Calculated properties

Crystal	System	Method	CBM depth below vacuum [eV]	lab value
α-germanium selenide	2D form, number of layers: 3	rSCAN	3.68	GeSe (Pnma): electron affinity = 4.27 eV (ionisation energy less the band gap)